orthorhombic Hf2TaGeO8 in Pmm2 by DFT-PBE (remark: doubtful: it includes the strain energy of another functional's geometry) -> ΔEf -2.74 eV atom⁻¹
ordered Sn0.5Ge0.5Se, ultrathin sheet, biaxially strained in plane by +2% by PBEsol+SOC (remark: doubtful) -> ionization energy 4.79 eV
Tl2Y2S3O in Pm, on the lattice of K2Y2S3O by PBE0@PBE -> theoretical Eg (direct) 3.329 eV
orthorhombic ReFePt2 in Pmmm by DFT (r2SCAN) (remark: not the ground state) -> total magnetic moment per atom 0.00 μB per atom
rhombohedral ordered AlP0.5As0.5 in R3m by PBE+D3(BJ) -> elastic stiffness c13 40.18 GPa, elastic stiffness c33 153.8 GPa, elastic stiffness c44 38.01 GPa, polycrystalline Poisson's ratio ν (Hill average) 0.266, empirical Vickers hardness estimate 6.534 GPa, polycrystalline longitudinal sound velocity 6.677 km s⁻¹
tetragonal WVGe2Si2 in P4mm by MACE-MPA-0 (machine-learned potential) -> bulk modulus B 168 GPa
B2 TiCu in Pm-3m, starting prototype: CsCl by DFT (r2SCAN) -> average Fermi velocity 3.758 10⁵ m/s, highest spin magnetic moment among all atomic sites 0.724 μ_B
D023 hafnium trialuminide, uniaxially strained by -2% along [001] by DFT-PBEsol -> density of electronic states g(E) within roughly 0.2 eV on either side of the Fermi level 0.293 states/eV per atom, E_strained − E_unstrained 4.257 meV atom⁻¹, longitudinal stress in uniaxial tension (+) or compression (−) -3.973 GPa
orthorhombic AlB3Sb2P2 in Pmm2 by PBEsol+D3(BJ) -> density of electronic states g(E) within roughly 0.2 eV on either side of the Fermi level 0.196 states/eV per atom
MgZn5O6 in P3m1, -3% biaxial strain in the (10-10) plane by rigid-ion Morse (force field) -> E_strained − E_unstrained 9.300 meV atom⁻¹, average in-plane normal stress (+ tensile, − compressive) -4.099 GPa
rhombohedral AgCu3Ni2Sn2 in R3m, under an applied pressure of 5 GPa by PET-OMat-S (machine-learned potential) -> volume per atom 14.1 Å^3/atom
monoclinic Y2HfGeO7 in Cm by DFT-PBEsol -> volume per atom 14.9 Å^3/atom
14H-silicon carbide, (0001) in-plane biaxial strain of -2.4% by GFN1-xTB (tight binding) -> E_strained − E_unstrained 20.84 meV atom⁻¹, average in-plane normal stress (+ tensile, − compressive) -12.77 GPa
rhombohedral AgYS2 in R-3m, same cell size and shape as NaYS2 by DFT-PBEsol (remark: without LO-TO splitting) -> maximum zone-center phonon frequency (no LO-TO splitting) 254 1/cm
In2AlNSb2 in I-4m2 by PET-MAD-S 1.6 (machine-learned potential) -> bulk modulus B 65 GPa
trigonal calcium disilicide (CaSi2) in P-3m1, same cell size and shape as BaSi2 by DFT-PBE (remark: doubtful) -> average Fermi velocity 5.671 10⁵ m/s
trigonal RhCo2 in P-3m1 by PBE+rVV10L -> theoretical VBM–CBM gap 0.00 eV
In2Te3 in P3m1 by PBE+D3(BJ) -> volume per atom 36.5 Å^3/atom [experiment: In2Te3 (F-43m): volume = 35.18 Å³/atom (diffraction)]
monoclinic LuFe2O4 in C2/m, (001) in-plane biaxial strain of -2% by PW91 (remark: doubtful) -> density of electronic states g(E) within roughly 0.4 eV on either side of the Fermi level 0.524 states/eV per atom
AgGaOSe in Pm by DFT-PBE -> density of electronic states g(E) within roughly 0.2 eV on either side of the Fermi level 0.195 states/eV per atom
orthorhombic NbW2ReS8 in Pmm2 by GW (G₀W₀@PBE) -> theoretical VBM–CBM gap 1.08 eV
NiFe in P4mm, started as Cmm2 by DFT-PBE -> crystal density 8.364 g/cm^3, mean nearest-neighbour (NN) spacing 2.504 angstrom, lattice constant a 2.504 angstrom, lattice constant c 10.88 angstrom, minimum distance from Ni to any other atom 2.504 angstrom [experiment: NiFe (tetrataenite, P4/mmm): density = 8.275 g/cm³ (calculated from cell)]
monoclinic MnGeS2 in C2/m, ε_biax = -1.5% in the (001) plane, all other strains zero by hybrid DFT (HSE06) -> highest spin magnetic moment among all atomic sites 4.434 μ_B
rhombohedral BiSb3SeTe5 in R3m, sheared by +2.25% between the [100] and [010] axes by PBE+D3(BJ) -> E_strained − E_unstrained 1.482 meV atom⁻¹, shear component of the stress tensor 0.674 GPa
orthorhombic SnZnO2 in Cmc2_1 by DFT (LDA) -> electron effective mass m* 0.21 mₑ
Mg2ZnO3 in P-3m1, +0.5% biaxial strain in the (11-20) plane by DFT-PBEsol (remark: without LO-TO splitting) -> maximum zone-center phonon frequency (no LO-TO splitting) 610 1/cm
trigonal CoPdFe in P-3m1 by DFT-PBEsol -> total magnetic moment per atom 1.56 μB per atom
bct Sn in I4/mmm, -3.6% uniaxial strain along [100] by GFN1-xTB (tight binding) -> E_strained − E_unstrained -15.01 meV atom⁻¹, longitudinal stress in uniaxial tension (+) or compression (−) 7.263 GPa
tetragonal Sr2TiSnO6 in P4/mmm by DFT-PBEsol -> theoretical VBM–CBM gap 1.90 eV
monoclinic ordered Si0.5Ge0.5 in Cm, ε_biax = +1.6% in the (001) plane, all other strains zero by GFN1-xTB (tight binding) -> theoretical Eg (direct) 0.526 eV
orthorhombic trimanganese carbide (Mn3C) in Pnma by DFT (r2SCAN) -> density of electronic states g(E) within roughly 0.4 eV on either side of the Fermi level 1.092 states/eV per atom
orthorhombic ordered HgSe0.5Te0.5 in Pmmm by revTPSS -> density of electronic states g(E) within roughly 0.4 eV on either side of the Fermi level 0.454 states/eV per atom